| formula | symmetry | system | expt. | method | remark | result |
|---|---|---|---|---|---|---|
| AgCu2PS4 | Pmn21 | Ir substituting for Ag, 1 in 4 | - | PBEsol | - | calculated gap between filled and empty levels 0.000 eV |
| HgP2 | #96 | (001) facet, 9.8 Å film | - | SevenNet-l3i5 (machine-learned potential) | - | surface energy 0.2 J/m² |
| RhCoAl2 | #225 | (110) facet, 12.3 Å film | - | HSE06 | - | calculated band gap 0.0 eV |
| CdHgZnS3 | #4 | substitutional In on the Hg site, 1 in 6 | - | BLYP | - | calculated widest gap near the Fermi level 0.945 eV; calculated gap between filled and empty levels 0.000 eV |
| Ge3SiO8 | #5 | neutral O self-interstitial, 24-atom cell, from the pure elements | - | optB86b-vdW | doubtful: it includes the strain energy of another functional's geometry | formation energy 1.6 eV |
| HgZn7Se8 | #6 | - | - | HSE06 | - | calculated widest gap near the Fermi level 1.752 eV; calculated gap between filled and empty levels 1.752 eV |
| RbVSe2 | #70 | neutral vanadium vacancy (site 2 of 2), 32-atom cell | - | mBEEF | - | density of states within about 0.4 eV of the Fermi level 0.389 states/eV per atom; spin polarisation near the Fermi level 71.52 %; net spin moment of the cell 10.99 μB; largest spin moment on one atom 1.999 μB |
| Ba2CdB2O6 | #12 | (100) facet, 12.7 Å film | - | vdW-DF-cx | doubtful: it includes the strain energy of another functional's geometry | surface energy 0.9 J/m² |
| Nb3MoRu | Cmcm | (010) surface, 16.1 Å film | - | r2SCAN+SOC | doubtful: it includes the strain energy of another functional's geometry | surface energy 3.0 J/m² |
| Ba2PN3 | Cmcm | - | - | r2SCAN | - | lattice constant a 12.14 Å; lattice constant b 6.185 Å; lattice constant c 5.498 Å; density 5.594 g/cm³; mean distance to the nearest neighbour 2.008 Å; shortest distance between two atoms 1.619 Å |
| HfTiCr4 | #216 | neutral Cr-on-Ti antisite defect, 24-atom cell | - | HSE06 | - | density of states within about 0.4 eV of the Fermi level 0.414 states/eV per atom |
| Ta4Nb2Si2C7P | #6 | close pair | - | PET-MAD-S 1.6 (machine-learned potential) | doubtful: the cells may differ in a second way, such as a distortion that only some of them made, so their differences needn't come from the stated change | interaction energy of the pair (negative for attraction) -3.166 eV |
| TiTaFeCo | #216 | - | - | LDA | - | net magnetic moment 0.3 μB per atom |
| Au5GaSn4 | #1 | - | - | v2-sregTM | - | density of states within about 0.4 eV of the Fermi level 0.402 states/eV per atom |
| Mg4SnSiO8 | #156 | neutral interstitial Li, 42-atom cell, from the pure elements | - | r2SCAN | - | formation energy -0.5 eV |
| SrZn2P2 | #139 | - | SrZn2P2 (P-3m1): optical gap = 1.7 eV (an indirect gap, at an unstated temperature, from a diffuse-reflectance Tauc plot, on a powder) | HISS | - | calculated band gap 1.1 eV |
| K3CaHP2O8 | #12 | - | - | RS-DDH | - | calculated widest gap near the Fermi level 9.030 eV; calculated gap between filled and empty levels 9.030 eV |
| InAlSbAs | #156 | (11-20) facet, 4.3 Å film | - | HSE06 | - | ionization potential 5.7 eV |
| beta2-Na2ThF6 | - | substitutional S on the F site (3-fold site), 1 in 18 | - | rMS-RPBEl | - | net spin moment of the cell 1 μB; largest spin moment on one atom 0.519 μB |
| Sr2HgPBi | P-1 | Sn substituting for Bi, 1 in 6 | - | r2SCAN | - | lattice constant a 4.521 Å; lattice constant b 8.015 Å; lattice constant c 9.509 Å; mean distance from the doped site to its 2 nearest neighbours 2.752 Å; change in volume per atom -0.182 % |
| In5AlAs4Sb2 | #1 | neutral As vacancy (site 4 of 4), 24-atom cell, from the pure elements | - | HSE06 | doubtful: it includes the strain energy of another functional's geometry | formation energy 3.1 eV |
| Ca3Sb2S4Te2 | #166 | substitutional As on the S site (next to 3 Ca and 3 Sb), 1 in 16 | - | r2SCAN+D3(BJ) | doubtful | lattice constant c 60.05 Å |
| In2BiSe4 | #74 | - | - | SevenNet-0 (machine-learned potential) | - | bulk modulus 42 GPa |
| Pt7In | #225 | substitutional Ge on the In site, 1 in 4 | - | r2SCAN | - | lattice constant a 7.933 Å; mean distance from the doped site to its 12 nearest neighbours 2.780 Å; change in volume per atom -0.710 % |
| VRu3 | - | (111) film, about 9 Å thick, with Zn for the outermost Ru | - | HSE06 | - | density of states within about 0.2 eV of the Fermi level 0.477 states/eV per atom |
| SrMg2Zn2 | #139 | - | - | PBEsol | - | density of states within about 0.4 eV of the Fermi level 0.594 states/eV per atom |
| Zr3Nb2MoN6 | P-6m2 | V substituting for Nb, 1 in 8 | - | BEEF-vdW | doubtful: it includes the strain energy of another functional's geometry | substitution energy 0.8 eV |
| Ba5Ca | #38 | - | - | r2SCAN+SOC | - | density of states within about 0.2 eV of the Fermi level 1.461 states/eV per atom |
| Ni5Sn3 | #65 | - | - | PBEsol | - | density of states within about 0.4 eV of the Fermi level 0.551 states/eV per atom |
| MgCdO2 | #59 | (010) facet, 4.5 Å film | - | HSEsol | - | calculated smallest direct gap 2.909 eV |
| Sr8RhAu2 | #12 | (010) facet, 9.6 Å film | - | PBEsol | - | work function 2.5 eV |
| Ti5Co7 | #164 | (10-10) facet, 4.1 Å film | - | PBEsol | - | calculated band gap 0.0 eV |